Calculated properties

Ti4Co7Ni in P2/m, at 20 GPa by EAM (force field) (remark: without LO-TO splitting) → top zone-centre optical mode 491 cm-1
Ti$_2$CuGe in P4/mmm, under biaxial strain of -1% in the (001) plane by HSEsol (remark: without LO-TO splitting) → top zone-centre optical mode 351 cm-1
Ag$_2$SiS$_3$ in Cc by HSE06 (remark: without LO-TO splitting) → top zone-centre optical mode 583 cm-1
AgCl₆IrK₂ in P3̄m1, uniaxial [11̄00] strain of +0.5% by r²SCAN (remark: without LO-TO splitting) → top zone-centre optical mode 318 cm-1
KC in Immm by r²SCAN (remark: without LO-TO splitting) → top zone-centre optical mode 1879 cm-1 [experimental value: KC (I41/acd): highest zone-centre phonon 1821 cm⁻¹ (powder, Raman)]
Sc$_3$ZrCu$_2$ in P4/mmm, under biaxial strain of -1.2% in the (001) plane by GGA-PBEsol (remark: without LO-TO splitting) → top zone-centre optical mode 216 cm-1
Sr$_2$Zn$_2$In$_2$GaSn$_3$ in C2 by GGA-PBEsol (remark: without LO-TO splitting) → top zone-centre optical mode 201 cm-1
Ag2Ru5 in I4/mmm, on the lattice of Ag2Cu5 by r²SCAN (remark: without LO-TO splitting) → top zone-centre optical mode 305 cm-1
Sn$_2$TiSe$_4$Te$_2$ in C2/m by rVV10 (remark: doubtful: it relaxed to a cell whose proportions differ from the given one's by over 8%; without LO-TO splitting) → top zone-centre optical mode 229 cm-1
Y$_2$RuTe in R-3m by r²SCAN (remark: without LO-TO splitting) → top zone-centre optical mode 192 cm-1
SrTiNb$_2$O$_8$ in C2/m by GGA-PBEsol (remark: without LO-TO splitting) → top zone-centre optical mode 903 cm-1
Sc$_4$N$_2$O$_3$ in C2/m by r²SCAN (remark: without LO-TO splitting) → top zone-centre optical mode 774 cm-1